Computed values

* NiPt2Co (P2/m): HSE12 (remark: without LO-TO splitting) highest zone-center phonon 248 cm-1
* AlGaEu2 (R3m): HSE06+D3(BJ) bulk modulus 19 GPa
* SnAlMn (I4mm): r2SCAN electron effective mass 1.03 m_e
* AlAgCd2Te4 (I-42m): r2SCAN (remark: without LO-TO splitting) highest zone-center phonon 300 cm-1
* Al2GaN3 (I-4m2), [001] axis strained uniaxially by -3%: LDA theoretical band gap 3.25 eV [lab value: Al2GaN3 (alloy, P63mc): band gap 4.87 eV (film, optical transmittance and reflectance)]
* PbAgSc (F-43m): RPA@r²SCAN formation energy -0.27 eV/atom
* inverse Heusler CoFe2Ge: r2SCAN lattice constant a 5.693 Å, density 8.755 g/cm³, mean distance to the nearest neighbour 2.465 Å [lab value: a = 5.78 Å (polycrystal, 295 K, X-ray diffraction)]
* Al2InNP2 (P3m1), P = 4 GPa: PBE0 theoretical smallest direct gap 1.659 eV
* HfVC (Pmn21): HSE03 volume 13.3 Å³/atom
* Al2In2P3Sb (Cm): SevenNet-l3i5 (machine-learned potential) bulk modulus 58 GPa
* AlYP2 (P3m1): PBEsol formation energy -0.67 eV/atom
* AgNb8 (I4/mmm), biaxially strained by +1% in the (001) plane, cell otherwise fixed: r2SCAN lowest optical phonon at the zone centre (negative if imaginary) 99.77 cm⁻¹
* CaPdNiP2 (I-4m2), +3.6% uniaxial strain along [001], other dimensions held: HSE06 lowest optical phonon at the zone centre (negative if imaginary) 74.73 cm⁻¹
* Sn3Pd2 (P-3m1): LAK volume 23.1 Å³/atom
* TiSe2 (Pbcn), -2.4% biaxial strain in the (001) plane, other dimensions held: r2SCAN lowest optical phonon at the zone centre (negative if imaginary) 74.72 cm⁻¹
* B33 TiNi: r2SCAN theoretical band gap 0.00 eV [lab value: TiNi (phase not stated): band gap 0 eV (metallic, no gap)]
* Ni4Sr3BaSi4 (I4mm), +2.25% (100) biaxial strain: optPBE-vdW (remark: doubtful) energy relative to the unstrained cell 4.413 meV/atom
* LaOH (R-3m), same cell size and shape as AcOH: HSE06 theoretical band gap 4.07 eV
* RuLiAs2O6 (R3): PBEsol (remark: not the ground state; doubtful: the gap is so narrow that the bands may be inverted) hole mass (harmonic mean over directions) 5.741 m_e
* GaAg2BiS4 (I-4): r²SCAN+D3(BJ)-ATM hole mass (harmonic mean over directions) 0.730 m_e
* Li4OBrI (I4mm): HSE06 volume 17.1 Å³/atom
* PbMg3SeTe3 (Pmm2): LDA hole mass (harmonic mean over directions) 0.712 m_e
* Zr3Mg (Pmm2): EAM (force field) lowest optical phonon at the zone centre (negative if imaginary) 77.90 cm⁻¹
* Na2LiInBr4Cl2 (P1): PET-MAD-S 1.6 (machine-learned potential) volume 27.9 Å³/atom